Simulation summary

With rSCAN, we obtain for InSH [P-6m2, no. 187] a computed E_gap of 0.00 eV.
With r2SCAN0, we obtain for AuNaO2 [C2/m, no. 12] a computed E_gap of 4.01 eV.
Calculations on HgCd3Se4 [R3m, no. 160] with DD-r2SCANH yield a computed E_gap of 1.03 eV.
With hybrid DFT (HSE06), we obtain for VYSe4 [I4_1/a, no. 88] a computed E_gap of 0.92 eV.
With DFT (r2SCAN), we obtain for C3Ge3Si2 [Pmm2, no. 25] a computed E_gap of 0.00 eV.
Calculations on BaZnOTe [P3m1] with HISS+SOC yield a computed E_gap of 2.99 eV.
Calculations on Sn2HfS5Se [P3m1, no. 156] with DFT (LDA) yield a computed E_gap of 0.47 eV.
As measured, AlCuS2 (I-42d) at ambient pressure has a band gap of 3.49 eV (300 K, optical). With hybrid DFT (HSE06), we obtain for CuAu-ordered AlCuS2 (under 6 GPa pressure) a computed E_gap of 2.94 eV.
Calculations on Sc3Zr [I4/mmm] with BEEF-vdW yield a computed E_gap of 0.00 eV.
Calculations on Al5PtCo4 [P4/mmm, no. 123] with hybrid DFT (HSE06) yield a computed E_gap of 0.00 eV.
Calculations on GaNaS2 [I4/mcm, no. 140] with MS1 yield a computed E_gap of 3.22 eV.
Calculations on Hg5ZnTe6 [I222, no. 23] with hybrid DFT (HSE06) yield a computed E_gap of 0.00 eV.